Simulation summary

| Crystal | Space group | Case | Functional | Remark | Result | observed |
|---|---|---|---|---|---|---|
| Mo5N8W3 | P3m1, #156 | O_N (site 5 of 8), 12.5% O doping | DFT-r2SCAN | - | a-axis lattice constant 2.838 Å; lattice constant c 23.33 Å; average distance from the dopant site to its 6 nearest neighbors 2.296 Å; change in average atomic volume 0.745 % | - |
| CdSbS2Cl | Pnma | - | DFT-PBE | - | a-axis lattice constant 9.682 Å; cell length b 3.958 Å; lattice constant c 12.82 Å | a = 9.585, b = 3.991, c = 12.443 Å (293 K, diffraction, on the paper's own axes) |
| Al2As3GaInSb | Pm, #6 | Si_Sb, substitution level 1/4 | DFT-PBEsol | - | a-axis lattice constant 7.250 Å; cell length b 4.059 Å; lattice constant c 7.249 Å; average distance from the dopant site to its 4 nearest neighbors 2.457 Å; change in average atomic volume -2.101 % | - |
| BaSrTi2O6 | R3m | Bi substituting for Ti (site 2 of 2), 25% Bi | DFT-PBEsol | - | a-axis lattice constant 5.698 Å; lattice constant c 14.16 Å; average distance from the dopant site to its 6 nearest neighbors 2.200 Å; change in average atomic volume 7.510 % | - |
| Al2CoCu | P4/mmm, #123 | - | DFT-PBE | - | a-axis lattice constant 2.887 Å; lattice constant c 6.001 Å | - |
| GeO4Si | Cmmm, #65 | N_O (next to 1 Ge and 2 Si), substitution level 1/16 | DFT-PBEsol | - | a-axis lattice constant 6.095 Å; cell length b 6.155 Å; lattice constant c 2.807 Å; average distance from the dopant site to its 3 nearest neighbors 1.868 Å; change in average atomic volume 0.778 % | - |
| Ga4SSe3 | P3m1, #156 | Si_Ga (site 3 of 4), 6.25% Si doping | r2SCAN+D3(BJ) | - | a-axis lattice constant 3.713 Å; lattice constant c 15.81 Å; average distance from the dopant site to its 4 nearest neighbors 2.377 Å; change in average atomic volume -0.557 % | - |
| Sr2TiMnO6 | P4/mmm | - | DFT (LDA) | not the ground state | a-axis lattice constant 3.815 Å; lattice constant c 7.568 Å; volumetric mass density 5.640 g/cm³; mean nearest-neighbour distance 2.038 Å; Ti–neighbour distance averaged over the 6 closest atoms 1.918 Å | - |
| FeMnNi5Pt | P4/mmm, #123 | Li_Ni (next to 4 Mn and 8 Ni), 20% Li doping | DFT-PBEsol | - | a-axis lattice constant 3.661 Å; lattice constant c 6.875 Å; average distance from the dopant site to its 12 nearest neighbors 2.515 Å; change in average atomic volume 0.854 % | - |
| B20 CoGe | P213 | Zn substituting for Co, 1 in 16 | DFT-PBE | - | a-axis lattice constant 4.666 Å; average distance from the dopant site to its 13 nearest neighbors 2.698 Å; change in average atomic volume 1.782 % | - |
| ZrGa3 | - | (100) film, about 10 Å thick | DFT-PBEsol | - | a-axis lattice constant 3.868 Å; cell length b 9.036 Å; mean nearest-neighbour distance 2.729 Å; thickness excluding van der Waals radii 7.951 Å | - |
| BiSb3Se2Te4 | Cm | - | PBE+D3(BJ) | - | a-axis lattice constant 7.304 Å; cell length b 4.217 Å; lattice constant c 19.70 Å | - |